DFT results

Compound  Space group  System  Theory  Remark  Calculated band-gap energy [eV]  experiment
GeSi₃O₈  Cmmm, no. 65  -  DD-r²SCANH  -  7.69  -
Ga6PAs3Sb2  P3m1  -  HSE06 hybrid DFT  -  0.16  -
potassium rubidium palladium hydride KRb₃Pd₂H₄  Amm2, no. 38  -  HSE06 hybrid DFT  -  1.61  -
Cd₂Be₂SSe₃  Amm2, no. 38  -  DFT-LDA  -  1.29  -
Ca₂Ge (dicalcium germanide)  Fm3̄m, no. 225  -  HSE06 hybrid DFT  -  1.04  -
SrHfP2O8  P-3  -  HSE06 hybrid DFT  -  6.03  -
zincblende magnesium selenide  -  -  TASK  -  5.09  band gap 4.0 eV (zincblende)
Ba₃Sr₂N₂S₂  Cm, no. 8  -  mBEEF  doubtful: it relaxed to a cell whose proportions differ from the given one's by over 8%  1.22  -
mercury gallium lead bromide HgGa₂PbBr₄  C2/m, no. 12  -  GW (G0W0@r²SCAN)  -  2.23  -
Ir4P4TeSe3  R3  -  HSE06 hybrid DFT  -  1.94  -
cadmium zinc sulfide Cd₄Zn₃S₇  R3m, no. 160  -  SCAN+rVV10  -  1.61  -
cesium rubidium gold phosphide Cs₃RbAu₂P₂  Pm, no. 6  (001)-plane biaxial strain: +3%  optB88-vdW  -  0.91  -
La-Ag-Pd-Au compound LaAgPdAu  Pmmm, no. 47  -  PBEsol+SOC  -  0.00  -
Cd₂Hg₂SeS₂Te  Pm, no. 6  +2% uniaxial deformation along [010]  Hartree-Fock  -  6.13  -
rubidium chromium sulfide RbCrS₂  R3m, no. 160  (101̄0)-plane biaxial strain: +2%  PBEsol0  doubtful: the step to a band edge, which was taken from another method's bands, may not hold here  2.97  -
TiAg2  Cmmm  -  rVV10  -  0.00  -
wolframite-type scandium tantalate  -  -1% uniaxial deformation along [100]  HSE06 hybrid DFT  -  5.78  -
Ta2AlC MAX phase  P63/mmc  -1% biaxial strain in the (11-20) plane  HSE06 hybrid DFT  -  0.00  unstrained Ta2AlC (211 MAX phase, P63/mmc): band gap 0 eV (a metal, no gap)
BAl₄PSb₄  R3m, no. 160  -  GGA-PBEsol  -  0.00  -
Cs2Cd2SSe2  C2/m  +2% biaxial strain in the (100) plane  HSE06 hybrid DFT  -  2.28  -
Hf-Cr-Pt compound HfCrPt₄  Pmmm, no. 47  lattice parameters set to HfMoPt₄ values  GGA-PBEsol  -  0.00  -
Cd₂Zn₂STe₃  Pm, no. 6  -  HSE06 hybrid DFT  -  0.89  -
SiSn  P4̄m2, no. 115  -  GGA-PBEsol  -  0.00  -
Fe-Pd-Al compound Fe₂Pd₂Al  R3̄m, no. 166  lattice parameters set to Fe₂Co₂Al values  PBEsol+DMFT  -  0.00  -
CdMgS2  Pmn21  +2.4% uniaxial strain along [001]  HSE06 hybrid DFT  -  2.94  -
Na2ZnSiTe4  I-4  -  DSH  -  2.80  -
MoNi4  I4/m  +1.5% biaxial strain in the (001) plane  r2SCAN meta-GGA  -  0.00  unstrained MoNi4 (I4/m): band gap 0 eV (metallic, no gap)
SrBiBS₄  C2/m, no. 12  +2.4% biaxial strain in (100), no Poisson relaxation  DD-r²SCANH  -  3.15  -
Mn₂Cd₂SSe₃  R3m, no. 160  -  GGA-PBEsol  not the ground state  0.00  -
scandium indium aluminum nitride Sc₂InAlN₄  Pm, no. 6  -  r2SCAN meta-GGA  -  2.28  -
rubidium silver telluride RbAgTe  P6₃/mmc, no. 194  -  GW (G0W0@HSE06)  -  1.59  -
cadmium mercury telluride CdHg₃Te₄  I4̄2m, no. 121  -  HSE06 hybrid DFT  -  0.30  -